How well do first-principles methods describe Na5NiSO2 (P4/mmm)?

Lattice constant c: expt.: 8.141 Å (diffraction) | calculated: DFT-PBEsol 7.993 Å; DFT-PBE 8.091 Å
Volume: expt.: 18.99 Å³/atom (diffraction) | calculated: MACE-MPA-0 (machine-learned potential) 19.78 Å³/atom; DFT-r2SCAN 18.35 Å³/atom; CHGNet 0.3.0 (machine-learned potential) 18.87 Å³/atom; DFT-PBE 19.08 Å³/atom; DFT-PBEsol 18.43 Å³/atom
Lattice constant a: expt.: 4.582 Å (diffraction) | calculated: DFT-PBE 4.606 Å; DFT-PBEsol 4.555 Å